First-principles data

Pd substituting for Si (site 1 of 2) in keatite (SiO2) [P43212] (1 in 12) was studied in LDA (remark: doubtful: it includes the strain energy of another functional's geometry), where its ΔE_sub equals 10.67 eV. A neutral V vacancy in a sheet of VPO5 (28-atom cell, from the pure elements) was studied in r2SCAN+D3(BJ), where its formation energy E_f equals 13.23 eV. Within HSE12s, a (100) film of MgRh2Zn2 (about 14 Å thick (on the ordered crystal's own axes), with In for the outermost Zn) is found to have a computed bandgap energy of 0.00 eV. KTlHgSnTe4 [I222] was studied in r2SCAN, where its avg. distance from K to its 10 NNs equals 3.678 Å. Within r2SCAN+D3(BJ), Pb substituting for Ti (Pb_Ti) in Ti2WMoSe8 [Imm2] (1 in 4) is found to have a N(E) within ~0.4 eV of E_F of 0.338 states/eV per atom. Within HSE06, Ge substituting for P (site 2 of 5) in InAl5P5Sb [Cm] (1 in 15) (remark: doubtful) is found to have a total spin magnetic moment of the cell of 0.000 Bohr magnetons and a maximum atom-resolved spin moment of 0.000 Bohr magnetons. Within rVV10, a sheet of NbMoSe3Te [Pmn21] (2 layers) is found to have a cleaving energy of 0.51 J/m^2. PdAuCu2Sn2 [Imma] was studied in LDA (remark: doubtful), where its N(E) within ~0.4 eV of E_F equals 0.358 states/eV per atom. Experimentally, Co20Al3B6 (Fm-3m) has an ordered moment of 0.6 μB (for Co, thermomagnetic measurement). Within optB88-vdW, Co20Al3B6 [Fm-3m] is found to have a N(E) within ~0.4 eV of E_F of 1.102 states/eV per atom, a spin polarization near E_F of -40.05 % and a maximum atom-resolved spin moment of 1.102 Bohr magnetons. Within r2SCAN, Au3Ag [P63/mmc] is found to have a formation energy from the elements of -0.05 eV/atom. GaAl2BP4 [P3m1] was studied in PBEsol, where its formation energy from the elements equals -0.29 eV/atom. A neutral O vacancy defect (v_O) (6-fold site) in Mg6AlO8 [Fm-3m] (60-atom cell, from the pure elements) was studied in r2SCAN+rVV10, where its formation energy E_f equals 2.12 eV. Ti4Nb4Mo7Pb [Immm] (close pair) was studied in r2SCAN, where its N(E) within ~0.4 eV of E_F equals 0.941 states/eV per atom. Within r2SCAN, a neutral interstitial Cu atom (Cu_i) in Ti4Pt4GeSi3 [I-42m] (24-atom cell, from the pure elements) is found to have a formation energy E_f of 1.64 eV. Within PBEsol+D3(BJ), Ba2SrIn2As4 [P-1] is found to have a computed E_LUMO − E_HOMO of 0.155 eV. silver(I) sulfite (001) [P21/c] (14.1 Å film) was studied in rVV10, where its E_vac − E_VBM equals 6.16 eV. The (010) surface of MgRhSi2 [Cmcm] (8.9 Å film) was studied in PBEsol, where its work function Φ equals 3.66 eV. Ta3NbP4 (100) [Imm2] (8.2 Å film) was studied in HSEsol, where its computed bandgap energy equals 0.00 eV. Within r2SCAN+D3(BJ), a neutral interstitial H atom (H_i) in SnPtSSe3 [P3m1] (24-atom cell) is found to have a maximum host-atom displacement Δr_max of 0.146 Å. The (010) surface of Pd6AuSb2 [C2/m] (8.3 Å film) was studied in r2SCAN, where its mean distance to the closest neighbouring atom equals 2.688 Å, its vertical distance between the film's topmost and bottommost nuclei equals 6.300 Å and its minimum interatomic distance equals 2.645 Å. BaAgF6 [R-3m] was studied in r2SCAN, where its formation energy from the elements equals -2.24 eV/atom. A (11-20)-oriented film of PdAgSn2 (about 10 Å thick, with Bi for the outermost Sn) was studied in LDA, where its N(E) within ~0.2 eV of E_F equals 0.420 states/eV per atom. Within PET-OMat-S+D3(BJ) (machine-learned potential), InGaSSe2 [R3m] (remark: without LO-TO splitting) is found to have a top zone-centre optical mode of 389 1/cm. Within r2SCAN, TiIrSi [P31m] is found to have a cell length a of 6.274 Å and a unit cell dimension c of 3.809 Å.